rock-salt YS (external pressure of 1.5 GPa) was studied in PBE, where its average DOS within approximately ±0.2 eV of the Fermi level equals 0.438 states/eV per atom and its average band velocity magnitude at EF equals 9.117 10⁵ m/s. Within PW91, beta-WB is found to have an average DOS within approximately ±0.2 eV of the Fermi level of 0.397 states/eV per atom and an average band velocity magnitude at EF of 6.709 10⁵ m/s. the Ru-Ir-Al-Cu compound RuIrAlCu in No. 156 was studied in PBEsol, where its lowest zone-centre optic mode frequency (negative when imaginary) equals 94.70 cm-1, its basal-plane ρe-ph at room temperature equals 25.66 μΩ cm, its e-ph resistivity at room temperature (I ∥ c) equals 19.40 μΩ cm, its λe-ph equals 0.392 and its 300 K electron mean free path equals 4.936 nm. Sc4SeS3 in No. 221 was studied in optB88-vdW, where its average DOS within approximately ±0.4 eV of the Fermi level equals 0.521 states/eV per atom. Within PBE0, HfSiC2 in No. 115 (biaxially strained by +1.5% in the (001) plane) (remark: doubtful: the step to a band edge, which was taken from another method's bands, may not hold here) is found to have a calculated lowest direct bandgap of 1.417 eV. NbW in Pm-3m (1 + 1 superlattice) was studied in LDA, where its average DOS within approximately ±0.4 eV of the Fermi level equals 0.594 states/eV per atom, its Drude ħω_p (rms average over x, y and z) equals 8.542 eV and its orientationally averaged ρλ figure of merit equals 6.522 10⁻¹⁶ Ω m². the Nb-V compound NbV in No. 221 was studied in PBE, where its average DOS within approximately ±0.4 eV of the Fermi level equals 1.607 states/eV per atom and its ΔH_mix from the Im-3m end members V and Nb equals 55.61 meV per atom. hafnium tungsten carbide (HfWC) in No. 156 was studied in PBEsol, where its cell volume per atom equals 13.8 Å³/atom. Within LDA, tantalum ruthenium antimonide (TaRuSb) in No. 216 (lattice fixed to that of ZrRuSb) is found to have a lowest zone-centre optic mode frequency (negative when imaginary) of 142.0 cm-1. Within MACE-MPA-0 (machine-learned potential), lithium scandium sulfide (LiScS2) in No. 166 is found to have a formation energy per atom of -1.77 eV per atom. D022 TaAl3 in I4/mmm (at 9 GPa) was studied in PBE, where its cell volume per atom equals 15.0 Å³/atom. In the lab, TaAl3 (I4/mmm) at ambient pressure shows a volume of 15.75 Å³/atom (293 K, diffraction). zinc-blende CdTe in No. 216 was studied in PBEsol, where its Poisson's ratio (Voigt–Reuss–Hill average) equals 0.348, its isotropic aggregate VP equals 3.216 km s⁻¹, its polycrystalline transverse sound velocity equals 1.552 km s⁻¹ and its ΘD (elastic) equals 160.0 K. Experimentally, CdTe (F-43m) has a Poisson's ratio of 0.41 (zincblende), a longitudinal speed of sound of 3.08 km/s, a transverse speed of sound of 1.7 km/s (zincblende, 300 K) and a Debye temperature of 160 K (calorimetric, limit T to 0 K). Within PBEsol, alpha-Sn in No. 227 (biaxially strained by -1.5% in the (001) plane) is found to have a ρ of 5.718 g cm⁻³, an average nearest-neighbor distance of 2.819 Å, a d_min(Sn–first shell) of 2.819 Å, a longest Sn–neighbour distance in the first coordination sphere of 2.819 Å and an out-of-plane strain ε⊥ for the (001) orientation of 1.590 %. Experimentally, unstrained Sn (grey tin, Fd-3m) has a density of 5.75 g/cm³ (293 K). Within LDA, the Ti-W compound TiW2 in No. 164 is found to have a cell volume per atom of 15.2 Å³/atom. Within PBEsol, cubic ZnTe (external pressure of 4.5 GPa) is found to have a Poisson's ratio (Voigt–Reuss–Hill average) of 0.346, an isotropic aggregate VP of 4.077 km s⁻¹, a polycrystalline transverse sound velocity of 1.980 km s⁻¹ and a ΘD (elastic) of 223.8 K. Measurements on ZnTe (F-43m) find a Debye temperature of 225 K (from low-temperature elastic constants, on a single crystal). Measurements on ZnTe (F-43m) at ambient pressure find a Poisson's ratio of 0.31 and a longitudinal speed of sound of 3.8 km/s (298 K). Within PBEsol, L12 TiPd3 in No. 221 is found to have an incompressibility of 208 GPa.